Simulation summary

Cu4FeS5 (Imm2)
functional: PBE
ΔE_f: -0.3 eV per atom

CaLa2S4 (I-42d)
functional: r2SCAN
ΔE_f: -2.5 eV per atom

K4SnSe4 (P-42_1c)
functional: PBE
ΔE_f: -1.0 eV per atom

CaMn2Bi2 (P-3m1)
functional: r2SCAN
ΔE_f: -0.4 eV per atom

Pt5Cu4Sb (P-1)
functional: r2SCAN
ΔE_f: -0.2 eV per atom

TlBiO2Br2 (Pmmn)
functional: vdW-DF3-opt2
ΔE_f: -0.9 eV per atom

Hg2PtBr6 (P-1)
functional: r2SCAN+rVV10
ΔE_f: -0.4 eV per atom

Na2AgTaSe4 (P-42m)
functional: r2SCAN+rVV10
ΔE_f: -0.8 eV per atom

CdMnI4 (I-4)
functional: r2SCAN+rVV10
ΔE_f: -0.7 eV per atom

LiNi2AlO4 (Cmmm)
functional: PBE+U
ΔE_f: -2.1 eV per atom

SrGeOS2 (P212121)
functional: r2SCAN+rVV10
ΔE_f: -1.7 eV per atom

Nb2Co2GeSi (R3m)
functional: r2SCAN
ΔE_f: -0.6 eV per atom

Co3Fe9O16 (P-4m2)
functional: r2SCAN+U
ΔE_f: -1.6 eV per atom

MgMnSe2 (P-4m2)
functional: r2SCAN
ΔE_f: -1.2 eV per atom

La3SbSe3 (R3c)
functional: PBEsol
ΔE_f: -1.8 eV per atom

Li2WO4 (I-42d)
functional: HSE06
ΔE_f: -2.3 eV per atom
experiment: Li2WO4 (R-3): formation enthalpy = -1603 kJ/mol, or -2.373 eV/atom

Fe2GeO5 (Cc)
functional: r2SCAN+U
ΔE_f: -1.7 eV per atom

CsCeAuSe3 (Cmcm)
functional: r2SCAN+rVV10
ΔE_f: -1.4 eV per atom

Cr2Fe3Ge2 (R3m)
functional: r2SCAN
ΔE_f: 0.0 eV per atom

K2NaCuF6 (Fm-3m)
functional: r2SCAN
ΔE_f: -2.6 eV per atom

Sr2ZrGeO6 (P63/mmc)
functional: r2SCAN
ΔE_f: -3.0 eV per atom

3R-AgInO2
functional: r2SCAN+rVV10
ΔE_f: -1.3 eV per atom

K4CrSe2Cl3 (R-3m)
functional: r2SCAN+rVV10
ΔE_f: -1.8 eV per atom

WSeBr4 (I4)
functional: r2SCAN+rVV10
ΔE_f: -0.5 eV per atom

Mg2RuH4 (Cmcm)
functional: r2SCAN+rVV10
ΔE_f: -0.4 eV per atom

zinc-blende CdS (F-43m)
functional: r2SCAN+rVV10
ΔE_f: -0.8 eV per atom
experiment: formation enthalpy = -148 kJ/mol, or -0.765 eV per atom (give or take 0.022, at 298 K, by oxide melt solution calorimetry)

BaGeTeO6 (P312)
functional: PBE
ΔE_f: -1.8 eV per atom

CeMgF6 (P4_2/m)
functional: r2SCAN
ΔE_f: -3.9 eV per atom

Li2LaAs2 (I4/mmm)
functional: PBE
ΔE_f: -1.0 eV per atom

VCrB8 (P2/m)
functional: r2SCAN
ΔE_f: -0.3 eV per atom

BaNi2Si2 (Cmcm)
functional: r2SCAN+rVV10
ΔE_f: -0.6 eV per atom

FeBr3 (R-3)
functional: r2SCAN+U
ΔE_f: -0.7 eV per atom
experiment: formation enthalpy = -268.2 kJ/mol (298 K)